First-principles data

formula	space group	system	method	remark	result	expt.
stannous chloride (SnCl₂)	P2₁/m, monoclinic	-	GGA-PBEsol	-	highest zone-centre vibration of the computed cell 213.3 cm⁻¹	-
In₃GaAlP₅	R3m, rhombohedral	-	r²SCAN	-	hole mass (harmonic mean over directions) 0.244 m_e	-
Ba₂La₂O₂S₃	C2/m, monoclinic	-	GGA-PBEsol	doubtful: it relaxed to a cell whose proportions differ from the given one's by over 8%	lowest optical phonon at the zone centre (negative if imaginary) 64.01 cm⁻¹; mean electronic relative permittivity 5.178; long-wavelength refractive index (mean over directions) 2.276	-
Y₆C₃Se₂S	C2/m, monoclinic	at p = 4.5 GPa	r²SCAN	-	lattice constant a 6.419 Å; lattice constant b 11.12 Å; lattice constant c 6.756 Å; density 5.515 g/cm³; mean distance to the nearest neighbour 2.588 Å; shortest distance from S to its first shell of neighbours 2.820 Å	-
BaScAuTe₃	Cmcm, orthorhombic	-	GGA-PBEsol	-	elastic Debye temperature 179.7 K	-
Ti2NbCu3	P-6m2	-	HSE06	-	density of states within about 0.2 eV of the Fermi level 0.778 states/eV per atom	-
Ba₂CuAgO₃	Cm, monoclinic	-	AK13	doubtful	hole mass (harmonic mean over directions) 8.552 m_e	-
BaPdSbO₆	P312, trigonal	-	r²SCAN	-	volume 15.5 Å³ per atom	-
rhombohedral bismuth ferrite	-	under biaxial strain of -1% in the (0001) plane	GGA-PBEsol	-	lowest optical phonon at the zone centre (negative if imaginary) 93.19 cm⁻¹	-
B₇N₄P₃	I-4m2, tetragonal	-	evGW0@r²SCAN	-	calculated smallest direct gap 1.748 eV	-
orthorhombic lanthanum gallate	Pnma, orthorhombic	-	PET-MAD-S 1.6 (machine-learned potential)	-	volume 11.8 Å³ per atom	volume = 11.78 Å³/atom (diffraction)
SiGe9	I-4m2	+1.6% uniaxial strain along [110]	Tersoff (force field)	-	energy relative to the unstrained cell 2.046 meV/atom; uniaxial stress, positive in tension 1.843 GPa	-
GeBiSe3	R-3	-	rev-vdW-DF2	-	volume 28.4 Å³ per atom	-
niobium diphosphide (NbP₂)	C2/m, monoclinic	-	BLYP	-	lowest optical phonon at the zone centre (negative if imaginary) 169.2 cm⁻¹	-
Ta₈Al	I4/mmm, tetragonal	under biaxial strain of -1% in the (001) plane	HSE06	-	calculated band gap 0.00 eV	-
K₃Co₂BiO₆	C2/m, monoclinic	-	r²SCAN	not the ground state	highest zone-centre vibration of the computed cell 511.9 cm⁻¹; largest spin moment on one atom 2.681 μB	-
MgPb2As2	C2/m	-	HSE06	-	volume 26.9 Å³ per atom	-
Ca₂HfZrSbP₃	Pm, monoclinic	at p = 4 GPa	r²SCAN	-	volume 21.7 Å³ per atom	-
Cs₂KCoH₆	Fm-3m, cubic	-	HSE06	without LO-TO splitting	highest zone-center phonon frequency 1687 cm⁻¹	-
SrMo₂Si₂C	P4/mmm, tetragonal	shear strain of +2.4% between the [100] and [001] directions	PET-OMAD-S (machine-learned potential)	-	energy relative to the unstrained cell 2.520 meV/atom; shear stress 2.044 GPa	-
PtSn₂Se₆	R-3, rhombohedral	-	r²SCAN+D3(BJ)	-	elastic constant C13 16.01 GPa; elastic constant C33 25.44 GPa; elastic constant C44 10.10 GPa; Poisson's ratio (Hill average) 0.239	-
Cd2SrWO6	C2/m	-	r²SCAN	-	lattice constant a 9.961 Å; lattice constant b 5.909 Å; lattice constant c 5.644 Å; density 7.110 g/cm³; mean distance to the nearest neighbour 2.019 Å; β of the conventional cell 123.6 °	-
RbNaAg4Au2S4	C2/m	-	GGA-PBEsol	-	mean electron effective mass 0.33 electron masses	-
LaRu₂B₂	I4/mmm, tetragonal	-	GGA-PBEsol	-	volume 15.6 Å³ per atom	-